First-principles data

We ran WC on a (101)-oriented surface of titanium niobium germanide TiNbGe (P4/nmm) (9.7 Å thick film) and found that its electron work function is 2.7 eV.

We ran WC on half-Heusler SnPtMn and found that its electronic DOS in a window of about ±0.4 eV centered on the Fermi energy is 0.622 states/eV per atom, its spin polarization P close to the Fermi level is -17.61 % and its largest local magnetic moment (spin contribution) is 3.760 μ_B. When it is measured, the ordered moment is 3.52 μB (cubic half-Heusler, for Mn, 2 K, powder neutron diffraction).

We ran HSE06 on Cs3RbAg2PAs (Pm) and found that its cell volume per atom is 36 Å^3/atom.

When the cesium indium bismuth hydride CsInBiH (P3m1) is calculated with PBEsol, the incompressibility is 20 GPa.